Computed values

formula; symmetry; theory; remark; result; lab value
Sr3Mn2O5(OH)2; C2, monoclinic; r2SCAN+U+rVV10; -; "density 4.94 g/cm³; energy above competing phases 30 meV/atom"; -
BeZrN2; Cmcm, orthorhombic; r²SCAN; -; "density 5.73 g/cm³; energy above competing phases 48 meV/atom; cohesive energy 6.28 eV/atom; states at Fermi level 0.04 per eV per atom"; -
Li2Mn2AlP3; Imm2, orthorhombic; r2SCAN+rVV10; -; "largest atomic moment 3.70 μB; magnetisation 0.00 T; lead of parallel spins over the best other order -537 meV per magnetic atom"; -
MgFeNi6C; F-43m, cubic; r²SCAN; -; net magnetic moment 0.61 μB/atom; -
La2Al3I12Br3; R-3c, rhombohedral; HSE; -; computed band gap 3.93 eV; -
LiMnRuAs; Cmme; r²SCAN; -; volume 13.9 Å³/atom; -
NpRh3Sn2; P6/mmm, hexagonal; GGA-PBE; -; formation energy -0.29 eV/atom; -
Rb2V2O5; C2/m, monoclinic; r2SCAN+rVV10; -; formation energy -2.53 eV/atom; -
HS2O3Cl3; P1, triclinic; r2SCAN+rVV10; -; net magnetic moment 0.00 μB/atom; -
CsCuHfS3; Cmcm, orthorhombic; HSE; -; computed least direct gap 1.65 eV; band gap = 1.7 eV (powder, diffuse reflectance)
Mn2CrCl6; C2/m, monoclinic; r2SCAN+U; the magnetic order is undecided; "largest atomic moment 4.46 μB; magnetisation 0.00 T; lead of parallel spins over the best other order -1 meV per magnetic atom"; -
NaTlSe2; I-42d, tetragonal; r2SCAN+rVV10; -; "density 5.20 g/cm³; energy above competing phases 32 meV/atom; cohesive energy 2.88 eV/atom"; -
SmBiS; P4/nmm, tetragonal; r2SCAN+rVV10; -; formation energy -1.48 eV/atom; -
UZn3P3; P63/mmc, hexagonal; GGA-PBE; -; "density 6.44 g/cm³; energy above competing phases 36 meV/atom; cohesive energy 3.28 eV/atom; states at Fermi level 0.44 per eV per atom"; -
Eu2MoO6; I-42m, tetragonal; GGA-PBEsol; -; energy to lift an f electron into the empty bands, in the Hubbard-I limit 8.1 eV; -
Be3Ga2B2S9; P1; r²SCAN; -; formation energy -0.84 eV/atom; -
Cs5SeI3; P63cm, hexagonal; r2SCAN+rVV10; -; net magnetic moment 0.00 μB/atom; -
Bi2TcO5; C2/m, monoclinic; r²SCAN; -; lead of parallel spins over the best other order -199 meV per magnetic atom; -
NaCrAs; P4/nmm, tetragonal; r²SCAN; -; net magnetic moment 0.00 μB/atom; -
HfNiGa; Pnma, orthorhombic; r²SCAN; -; "density 11.12 g/cm³; energy above competing phases 49 meV/atom; cohesive energy 5.24 eV/atom; states at Fermi level 0.53 per eV per atom"; -
KAcPd2O4; P4/mmm, tetragonal; r²SCAN; -; net magnetic moment 0.00 μB/atom; -
TaMnCo2; P3m1, trigonal; r²SCAN; the magnetic order is undecided; net magnetic moment 1.25 μB/atom; -
RbAu; Pm-3n, cubic; GGA-PBE; -; net magnetic moment 0.00 μB/atom; -
La3Ti2O7; I4/mmm, tetragonal; r²SCAN; -; "density 6.56 g/cm³; energy above competing phases 73 meV/atom; cohesive energy 6.82 eV/atom; states at Fermi level 0.32 per eV per atom"; -
double perovskite Cs2AgGaBr6; -; r2SCAN+rVV10; -; "density 4.96 g/cm³; energy above competing phases 40 meV/atom; cohesive energy 2.98 eV/atom"; -
NbFeSb half-Heusler; -; DD-r2SCANH with spin-orbit coupling; -; excess of the least direct gap over the band gap by DD-r2SCANH 0.69 eV; -
GdIr3Be2; P6/mmm, hexagonal; r²SCAN; -; net magnetic moment 1.18 μB/atom; -
Cs2Te; Fm-3m, cubic; PBEsol, harmonic; -; "lowest optical phonon at Γ (negative if imaginary) by PBEsol 54 cm⁻¹; highest phonon at Γ without the LO shift by PBEsol 74 cm⁻¹; lowest phonon among the waves that double the cell (negative if imaginary) by PBEsol 25 cm⁻¹; most imaginary phonon (negative, or 0 if there is none) by PBEsol 0 cm⁻¹; top of the phonon spectrum by PBEsol 97 cm⁻¹; mean phonon frequency by PBEsol 53 cm⁻¹"; -
Li2Pd5F12; Immm, orthorhombic; r²SCAN; -; formation energy -1.73 eV/atom; -
CoScF6; P21/c; r2SCAN+U; -; volume 13.5 Å³/atom; -
CsTaCl6; Pmn21, orthorhombic; r²SCAN; -; volume 33.8 Å³/atom; -
ThU2Se3S3; P-62m; r²SCAN; -; bulk modulus 98 GPa; -